Simulation summary

According to DFT-HSE06, HfBaF6 in No. 225 has a calculated minimum vertical gap between the valence and conduction bands of 9.11 eV.
At the DFT-PBE level, FeCsS2 in No. 71 shows a calculated minimum vertical gap between the valence and conduction bands of 0.96 eV.
According to DFT-HSE06, CaI2O6 in No. 147 has a calculated minimum vertical gap between the valence and conduction bands of 5.59 eV.
According to DFT-HSE06, Sr2CuGaO3S in P4/nmm has a calculated minimum vertical gap between the valence and conduction bands of 2.06 eV. In the lab, Sr2CuGaO3S (P4/nmm) shows a band gap of 2.43 eV (powder, diffuse reflectance).
At the DFT-HSE06 level, AlMn2RbO6 in No. 10 shows a calculated minimum vertical gap between the valence and conduction bands of 3.78 eV.
At the DFT-HSE06 level, Bi2MgSrCs2 in No. 49 shows a calculated minimum vertical gap between the valence and conduction bands of 1.36 eV.
According to DFT-HSE06, NaAgN2O4 in No. 8 has a calculated minimum vertical gap between the valence and conduction bands of 3.48 eV.
According to DFT-r2SCAN, Na3As in No. 185 has a calculated minimum vertical gap between the valence and conduction bands of 0.66 eV.